Calculated properties

- NbMoO4 (Pbcn): r2SCAN+U V/N 12 Å3/atom
- zinc cobaltite (ZnCo2O4) (P2/m): DFT-r2SCAN V/N 9 Å3/atom
- AlCr4B4 (Immm): DFT-r2SCAN V/N 9 Å3/atom
- chalcopyrite BeGeAs2: r2SCAN+rVV10 V/N 20 Å3/atom
- Gd3ScO (Pm-3m): DFT-r2SCAN V/N 24 Å3/atom
- barium molybdate (BaMoO4) (Pnma): r2SCAN+U V/N 17 Å3/atom; vs experimental value: BaMoO4 (I41/a): volume = 16.67 Å³/atom (298 K, diffraction)
- WTaLiO6 (R3): DFT-r2SCAN V/N 12 Å3/atom
- Sn4P3 (R-3m): DFT-PBEsol V/N 23 Å3/atom
- CaFeSnP3O12 (R3c): r2SCAN+U V/N 13 Å3/atom
- Ag2SrSiSe4 (Ama2): DFT-r2SCAN V/N 25 Å3/atom
- Sc5SiSe4 (I4/m): DFT-r2SCAN V/N 20 Å3/atom
- K7WMo7O24 (R3m): DFT-r2SCAN V/N 12 Å3/atom